DFT results

| compound | space group | system | method | atomic volume [Å³/atom] | experiment |
|---|---|---|---|---|---|
| trigonal Cu2Ni4PtCo | P3m1 | 1 + 1 superlattice | PET-OMat-S (machine-learned potential) | 11.9 | - |
| tetragonal NiCoSi2Ge2 | P4/mmm | 2 + 2 superlattice | PET-OMat-S (machine-learned potential) | 14.1 | - |
| α-zirconium | P63/mmc | - | PBE | 23.4 | volume 23.28 Å³/atom (diffraction) |
| monoclinic Zn2CdMgO4 | Pm | 1 + 1 superlattice | PBEsol | 12.9 | - |
| Ta4MoWCo2 | P4/mmm | 1 + 1 superlattice | PET-OMat-S (machine-learned potential) | 15.8 | - |
| orthorhombic calcium magnesium silicide | Pnma | - | PET-OMat-S+D3(BJ) (machine-learned potential) | 21.8 | volume 22.68 Å³/atom (100 K, diffraction) |
| SiGeO4 | F-43m | - | PBEsol | 18.9 | - |
| Cd2Hg2Zn2Se3S3 | Pc | 2 + 2 superlattice | PET-OMat-S (machine-learned potential) | 26.1 | - |
| tetragonal strontium titanate | P4mm | - | PBE | 12.3 | SrTiO3 (Pm-3m): volume 11.91 Å³/atom (diffraction) |
| orthorhombic LuLa3 | Imm2 | - | r2SCAN | 35.8 | - |
| monoclinic Cd4TeSSe2 | Cm | 1 + 1 superlattice | PBE | 24.3 | - |
| GaAl2PAs2 | Imm2 | - | PET-OMAD-S (machine-learned potential) | 22.0 | - |